Calculated properties

* BaSrH$_3$NO$_6$ [P$\bar{6}$, No. 174]: PBE+D3(BJ) volume 12.3 Å^3/atom
* IrNi2Cu2Al5 [Cm]: r²SCAN volume 13.7 Å^3/atom
* Nb$_2$CO [P$\bar{6}$m2, No. 187]: GGA-PBE volume 11.4 Å^3/atom
* GeWO$_5$ [Cm, No. 8]: SevenNet-l3i5 (machine-learned potential) volume 12.2 Å^3/atom
* Na$_2$ZnS$_2$ [Ibam, No. 72]: MACE-MPA-0 (machine-learned potential) volume 21.6 Å^3/atom
* zinc blende ZnO: WC volume 11.8 Å^3/atom [measured: ZnO (P63mc): volume = 11.90 Å³/atom (298 K, diffraction)]
* spinel MgGa$_2$O$_4$: GGA-PBEsol volume 10.5 Å^3/atom
* NbMoN$_2$ [P$\bar{6}$m2, No. 187]: PET-OMat-S (machine-learned potential) volume 10.6 Å^3/atom
* ordered Al$_{1.5}$In$_{4.5}$S$_7$ [Pm, No. 6]: PET-OMat-S (machine-learned potential) volume 22.7 Å^3/atom
* Ni$_6$AlSi [P4/mmm, No. 123]: SevenNet-0 (machine-learned potential) volume 11.0 Å^3/atom
* ordered Ba$_{0.5}$Ca$_{0.5}$ZrO$_3$ [P4/mmm, No. 123]: GGA-PBE volume 14.6 Å^3/atom
* ordered In$_{0.5}$Al$_{0.25}$Ga$_{0.25}$As$_{0.25}$Sb$_{0.75}$ [Amm2, No. 38]: LAK volume 32.2 Å^3/atom
* Ta$_2$NbC$_3$ [Immm, No. 71]: GGA-PBEsol volume 11.0 Å^3/atom
* GeSi$_2$ [P$\bar{1}$, No. 2]: GFN1-xTB (tight binding) volume 22.7 Å^3/atom
* LiTi2O4 [Imm2]: MACE-MPA-0 (machine-learned potential) volume 10.3 Å^3/atom [measured: LiTi2O4 (Fd-3m): volume = 10.55 Å³/atom (diffraction)]
* FeNiTi$_2$O$_6$ [R3, No. 146]: GGA-PBEsol volume 10.0 Å^3/atom
* ordered GaTe$_{0.25}$Se$_{0.25}$S$_{0.5}$ [Pm, No. 6]: GGA-PBE volume 27.1 Å^3/atom
* bcc Na: PET-OMat-S (machine-learned potential) volume 36.9 Å^3/atom [measured: volume = 37.98 Å³/atom (78 K, diffraction)]
* KNa3Ga6 [I4mm]: r²SCAN volume 24.2 Å^3/atom
* NaLiS [F$\bar{4}$3m, No. 216]: GGA-PBE volume 20.0 Å^3/atom
* monoclinic GaTe [C2/m, No. 12]: r2SCAN+D3(BJ) volume 30.4 Å^3/atom [measured: volume = 29.94 Å³/atom (diffraction)]
* K2Ag2SiGeO6 [C2]: SevenNet-l3i5 (machine-learned potential) volume 16.3 Å^3/atom
* DyLaRu$_6$B$_4$ [P6/mmm, No. 191]: GGA-PBE volume 13.5 Å^3/atom
* Cs$_2$Pd$_3$Se$_4$ [Fmmm, No. 69]: GGA-PBEsol volume 28.1 Å^3/atom